Simulation summary

In experiments on O2Zr (tetragonal, P42/nmc), the smallest direct gap is 5.87 eV (film, nanostructure, 5 nm layers in Al2O3 nanolaminate, Al2O3 absorption subtracted, optical transmission and reflection). We ran HSE03 on the (100) face of tetragonal O$_{2}$Zr (film thickness 10.9 Å) (remark: doubtful: the cells may differ in a second way, such as a distortion that only some of them made, so their differences needn't come from the stated change) and found that its calculated lowest direct bandgap is 4.885 eV.

In experiments on bulk HfO2 (monoclinic, P21/c), the smallest direct gap is 5.61 eV (powder, 300 K, diffuse reflectance). When the (100) face of HfO$_{2}$ (P4$_{2}$/nmc) (film thickness 9.0 Å) is calculated with HSE06@PBE, the calculated lowest direct bandgap is 4.939 eV.

When a (100) film of Al2O3 (about 12 Å thick, with Ga for the outermost Al) is calculated with HSE06@PBE, the calculated lowest direct bandgap is 5.608 eV.

When the (100) face of GeSi$_{5}$ (Imm2) (H-capped slab of thickness 3.9 Å) is calculated with PBE0@PBE, the calculated lowest direct bandgap is 3.574 eV.

When ReSTe (F$\bar{4}$3m) is calculated with SCAN, the calculated lowest direct bandgap is 0.790 eV.

We ran r2SCAN+D3(BJ)-ATM on the (110) face of ordered Sc$_{0.5}$In$_{0.5}$N (P4/mmm) (film thickness 11.5 Å) and found that its calculated lowest direct bandgap is 0.994 eV.

When Sb$_{2}$Se$_{2}$Te (R$\bar{3}$m) is calculated with DFT-LDA (remark: doubtful: the gap is so narrow that the bands may be crossed or inverted), the calculated lowest direct bandgap is 0.064 eV.

Experimentally, bulk GeI2 (P-3m1) has a band gap of 2.59 eV (optical measurement). We ran DFT-LDA on a sheet of CdI2-type GeI2 (P-3m1) (3 layers) and found that its calculated lowest direct bandgap is 2.058 eV.

We ran HSE06@PBE on Ge3SSeTe (Cm) and found that its calculated lowest direct bandgap is 0.196 eV.

When SSeW (alloy, P63/mmc) is measured, the optical gap is 1.77 eV (1 layer, micro-photoluminescence peak). We ran GLLB-SC on SSeW (C2/m) and found that its calculated lowest direct bandgap is 1.806 eV.

Experimentally, bulk AlP (zincblende, F-43m) has a smallest direct gap of 3.63 eV (at zone centre, extrapolated to 0 K). We ran HSE06@PBE on the (11-20) surface of wurtzite AlP (P63mc) (9.7 Å film) and found that its calculated lowest direct bandgap is 2.674 eV.

When the (11-20) surface of BaHfS3 (P3m1) (8.9 Å film) is calculated with PBE0@PBE, the calculated lowest direct bandgap is 3.568 eV.

When the (100) face of ordered Ge$_{0.5}$Si$_{0.5}$O$_{2}$ (Cmmm) (film thickness 9.1 Å) is calculated with GGA-PBEsol, the calculated lowest direct bandgap is 2.577 eV.

Measurements on bulk O5V2 (Pmmn) find a smallest direct gap of 2.3 eV (powder, diffuse reflectance). We ran HSEsol on an isolated sheet of α-O$_{5}$V$_{2}$ (1 layer thick) and found that its calculated lowest direct bandgap is 3.926 eV.

When the (100) face of orthorhombic Cl$_{2}$Zn (film thickness 6.4 Å) is calculated with HSE06@PBE, the calculated lowest direct bandgap is 5.943 eV.

When Ga4P2AsSb (R3m) is calculated with r2SCAN meta-GGA (remark: doubtful: the gap is so narrow that the bands may be crossed or inverted), the calculated lowest direct bandgap is 0.028 eV.

Experiment gives GaP (P63mc) a band gap of 2.19 eV (nanostructure, film, 10 K, photoluminescence excitation). We ran GLLB-SC on the (11$\bar{2}$0) face of wurtzite GaP (film thickness 11.6 Å) and found that its calculated lowest direct bandgap is 2.822 eV.

We ran HSE06 hybrid DFT on the (100) face of GeTeZr (P4/nmm) (film thickness 11.6 Å) and found that its calculated lowest direct bandgap is 0.174 eV.

We ran HSE06@PBE on BaCdFSb (P4/nmm) and found that its calculated lowest direct bandgap is 0.841 eV.

Measurements on bulk O3Y2 (Ia-3) find a band gap of 5.6 eV (approximate value). We ran GGA-PBE on the (0001) face of O$_{3}$Y$_{2}$ (R$\bar{3}$c) (film thickness 7.6 Å) and found that its calculated lowest direct bandgap is 2.823 eV.

Experiment gives Mg0.5Zn0.5O (alloy, P63mc) a band gap of 4.5 eV (film). When ordered Mg$_{0.5}$Zn$_{0.5}$O (C2/m) is calculated with HSEsol, the calculated lowest direct bandgap is 4.239 eV.

In experiments on bulk InGaP2 (R3m), the band gap is 1.8 eV (spontaneously ordered sample, approximate value). We ran GGA-PBEsol on the (11-20) surface of CuPt-ordered InGaP2 (R3m) (4.0 Å film) and found that its calculated lowest direct bandgap is 1.979 eV.

In experiments on bulk C (diamond, Fd-3m), the smallest direct gap is 7.35 eV. We ran HSE06@PBE on the (001) face of C (Ia$\bar{3}$) (H-capped slab of thickness 8.9 Å) and found that its calculated lowest direct bandgap is 3.237 eV.

When the (11-20) surface of CdZnO2 (P3m1) (3.4 Å film) is calculated with PBEsol+D3(BJ), the calculated lowest direct bandgap is 1.507 eV.

We ran HSE06@PBE on LaO$_{4}$Ta (P2/c) and found that its calculated lowest direct bandgap is 6.158 eV.

We ran HSE06@PBE on ordered Ge$_{0.75}$Si$_{0.25}$ (P6$_{3}$mc) and found that its calculated lowest direct bandgap is 0.910 eV.

Experimentally, bulk NSc (rock-salt, Fm-3m) has a smallest direct gap of 2.1 eV. When the (110) face of rock-salt NSc (Fm$\bar{3}$m) (film thickness 9.6 Å) is calculated with GGA-PBEsol, the calculated lowest direct bandgap is 0.745 eV.

We ran HSE06@PBE on the (010) face of Al$_{3}$AsP$_{2}$ (Imm2) (film thickness 11.7 Å) and found that its calculated lowest direct bandgap is 2.326 eV.

When the (110) surface of half-Heusler ScNiSb (F-43m) (10.7 Å film) is calculated with PBE0, the calculated lowest direct bandgap is 1.059 eV.

When the (11$\bar{2}$0) face of HgSeTeZn (R3m) (film thickness 8.6 Å) is calculated with HSEsol, the calculated lowest direct bandgap is 1.679 eV.

We ran GGA-PBEsol on the (010) face of Al$_{2}$As$_{4}$Ga$_{3}$Sb (Imm2) (film thickness 4.1 Å) and found that its calculated lowest direct bandgap is 1.219 eV.

As measured, CdO3Sn (Pnma) has a band gap of 3.0 eV (powder). We ran LAK on CdO$_{3}$Sn (Pnma) and found that its calculated lowest direct bandgap is 1.565 eV.